1. titanium diselenide [Pbcn, #60]: PBEsol atomic volume 21.0 Å^3/atom [expt.: TiSe2 (P-3m1): volume 21.60 Å³/atom (diffraction)]
2. Ti3Au5 [P4/mmm]: PBEsol formation energy per atom -0.45 eV per atom
3. CsCdTlP2 [C2/m, #12]: PET-MAD-S 1.6 (machine-learned potential) softest optical mode frequency at q = 0 (negative if unstable) 28.02 cm⁻¹
4. Ga2SiSe [I-42d]: PBEsol+D3 theoretical direct band gap 1.023 eV
5. CaCoNiGe2 [I-4m2, #119]: PBEsol+SOC DOS within ~0.2 eV of EF 0.655 states/eV per atom, largest on-site spin moment 0.542 Bohr magnetons, maximum absolute local orbital moment 0.043 Bohr magnetons
6. Ti6C2O [P4_2/mnm, #136]: HSE06 atomic volume 12.6 Å^3/atom
7. C4H12Si [Pnma, #62]: rVV10 atomic volume 9.0 Å^3/atom
8. SrSnSb2O8 [C2/m]: PBEsol atomic volume 14.9 Å^3/atom
9. Ti8Cr [I4/mmm, #139]: MS1 DOS within ~0.2 eV of EF 1.708 states/eV per atom
10. TaPt3Se8 [C2/m, #12], +1.6% uniaxial strain along [001]: r2SCAN+D3(BJ) longest Ta–X distance (X = first-shell neighbor) 2.606 angstrom, mean strain normal to the load axis -0.709 %
11. Al3B3N3SbP2 [P31m, #157], +1.5% biaxial strain in the (0001) plane, other dimensions held: r2SCAN absorption edge at α = 10 μm⁻¹ 2.789 eV, reflectance R at λ = 589 nm 26.30 %, index of refraction at 589 nm 3.103, extinction coefficient at 589 nm 0.075, index of refraction at 193 nm 2.660, extinction coefficient at 193 nm 1.529
12. LaAgS [P4/nmm]: MACE-MPA-0 (machine-learned potential) elastic tensor component C11 48.67 GPa, elastic tensor component C12 35.23 GPa, elastic tensor component C13 31.98 GPa, elastic tensor component C33 77.55 GPa, elastic tensor component C44 -106.3 GPa
13. strontium digallide [P6/mmm, #191], +4.5% uniaxial strain along [1-100]: MACE-MPA-0 (machine-learned potential) atomic volume 26.8 Å^3/atom
14. RbInS2 [R-3m, #166]: r2SCAN formation energy per atom -1.10 eV per atom
15. Au8Sn3 [C2/m]: r2SCAN formation energy per atom -0.01 eV per atom
16. LuFeSi [Pnma, #62]: PBEsol bulk elastic modulus 141 GPa